Computed values

Experimentally, Mn4Si7 (P-4c2) has a smallest direct gap of 0.9 eV (film, optical absorption). With r2SCAN, we obtain for higher manganese silicide Mn4Si7 (NM calculation) a theoretical Eg^dir of 1.06 eV.
With the study of adsorption in HSE06+D4 (starting from r²SCAN's structures), we obtain for a MoYO3(1 0 0) slab in No. 62 a H* adsorption energy ΔE_ads (hybrid DFT, HSE06+D4) of -0.96 eV.
Calculations on a Ti2Ga2O7(0 0 1) slab in No. 14 with r2SCAN yield a valence band maximum below the vacuum level of 7.98 eV.
Calculations on YLa3O6 in No. 206 with r²SCAN+rVV10 yield an average volume per atom of 17.4 A^3/atom.
With HSE06, we obtain for TiZn8Ag16Si7Se32 in No. 82 a formation enthalpy of -0.54 eV per atom.
Calculations on Ru3Nb2Ta in No. 51 with r2SCAN yield a shear modulus of elasticity of 92 GPa and a Young's modulus E of 245 GPa.
Experiment gives TaC (Fm-3m) a work function of 3.93 eV (298 K). With r²SCAN+rVV10, we obtain for a cubic TaC(1 0 0) slab a work function Φ of 3.68 eV.
With r2SCAN, we obtain for ZnRu4P2 in No. 123 a ρ of 9.57 g/cc, an energy above the convex hull of competing phases of 214 meV/atom, an E_coh of 5.02 eV per atom and a DOS at the Fermi level of 0.84 per eV per atom.